Computed values

compound, space group, system, method, remark, result, measured
Li3Cr2O5, Cm, -, PBE+U, -, largest spin moment on one atom 2.890 μB, -
Cr2V3O9, "Cc, No. 9", -, r²SCAN, -, largest spin moment on one atom 3.640 μB, -
RbCoSiO4, "Pnma, No. 62", -, PBE+U, -, largest spin moment on one atom 3.050 μB, -
Ni3AlB6O15, "R3, No. 146", -, PBE+U, -, largest spin moment on one atom 1.470 μB, -
Sc3NiGe3, "Pnma, No. 62", -, PBE, -, largest spin moment on one atom 0.000 μB, -
Cr8GeSi13, Cm, -, PBE, -, largest spin moment on one atom 0.350 μB, -
BaMnCu9As4, "C2/m, No. 12", -, PBE, -, largest spin moment on one atom 3.550 μB, -
MnNiAs2S6, "C2, No. 5", -, rev-vdW-DF2, -, largest spin moment on one atom 1.441 μB, -
FeCoB2, "P21/m, No. 11", -1.2% (010) biaxial strain, PBEsol, -, "largest spin moment on one atom 0.715 μB; energy relative to the unstrained cell 2.928 meV/atom; mean in-plane stress, positive in tension -5.154 GPa", -
Eu2Mo3Si4, "P21/c, No. 14", -, PBE+U, -, largest spin moment on one atom 6.640 μB, -
LiMnPO4, "P-42c, No. 112", -, revPBE, -, largest spin moment on one atom 4.616 μB; energy relative to the I-4 order 2.334 meV/atom, LiMnPO4 (Pnma): ordered moment = 4.29 μB (for Mn)
Fe2TaNbO8, "Imm2, No. 44", -, SCAN, not the ground state, largest spin moment on one atom 4.158 μB, -
KMnGaF6, Imma, -, PBE+U, -, largest spin moment on one atom 4.670 μB, -
H2FeO2, -, "two-dimensional structure, isotropic in-plane strain of +0.5%", HSE06, -, largest spin moment on one atom 3.513 μB, -
LiNbO3-type MnTiO3, -, external pressure of 2 GPa, BLYP, -, largest spin moment on one atom 4.247 μB, "MnTiO3 (R3c) at ambient pressure: ordered moment = 3.9 μB (for Mn, at 2 K, by neutron diffraction)"
AlBiFe2O6, "R3, No. 146", -, revTPSS, -, largest spin moment on one atom 3.800 μB, -